Calculated properties

formula & space group & case & functional & remark & result & measured \\
\hline
Sc2ZrPd & P4/mmm & +1% (001) biaxial strain & HSE06 & - & avg. Fermi velocity v_F 4.100 10⁵ m/s & - \\
Pt2Pd2Fe5 & C2/m & - & MACE-MPA-0 (machine-learned potential) & - & bulk modulus B 172 GPa & - \\
CsVCl6 & R-3m & - & r2SCAN & - & average volume per atom 30.3 Å³/atom & - \\
half-Heusler TbPtBi & - & - & BEEF-vdW & - & N(E) within ~0.2 eV of E_F 2.176 states/eV per atom; avg. Fermi velocity v_F 0.476 10⁵ m/s; spin polarization near the Fermi level -93.25 %; maximum local spin moment 5.679 Bohr magnetons & - \\
CoNiAl4O8 & F-43m & - & revTPSS & not the ground state; doubtful: it includes the strain energy of another functional's geometry & formation enthalpy -2.37 eV per atom & - \\
Ga3AlN3Sb & Pm & - & PBEsol & - & average volume per atom 15.6 Å³/atom & - \\
Pb2CdSnTe4 & P-1 & - & BEEF-vdW & doubtful & N(E) within ~0.4 eV of E_F 0.178 states/eV per atom & - \\
K2TlBr3 & Immm & - & r2SCAN & - & formation enthalpy -1.74 eV per atom & - \\
Zr2TaNbGe2 & Immm & +2.4% (001) biaxial strain, out-of-plane dimension fixed & r2SCAN & - & E(ε) − E(0) 22.85 meV/atom; mean in-plane stress σ_∥ (positive = tensile) 7.838 GPa & - \\
KBe2BO3Br2 & R32 & - & r2SCAN & - & mass density 2.841 g cm⁻³; mean nearest-neighbor separation 1.836 Å; unit cell dimension a 4.461 Å; length of lattice vector c 28.05 Å; average distance from the Br site to its first coordination shell 2.288 Å & - \\
LiScPb2O6 & R3 & - & r2SCAN & - & calculated band-gap energy 1.48 eV & - \\
GeSb2Se4 & - & atomically thin sheet & TASK & doubtful & VBM depth below vacuum 4.72 eV & - \\
LaMn7O12 & Im-3 & at 8 gigapascals & PBEsol & - & net magnetic moment μ 1.27 μ_B/atom & LaMn7O12 (C2/m): net moment 0.2 μB/atom (a remanent moment, at a low temperature, by magnetisation measurements, on a polycrystal) \\
Cd4SnSiO8 & P2/m & - & r2SCAN & - & average volume per atom 11.9 Å³/atom & - \\
Pb2Zr3O8 & C2/m & in the Ca2Zr3O8 lattice & r2SCAN & - & mean nearest-neighbor separation 2.104 Å; average of the 6 shortest interatomic distances from the Pb site 2.487 Å & - \\
BaZnGa2 & Cmcm & - & r2SCAN & - & formation enthalpy -0.42 eV per atom & - \\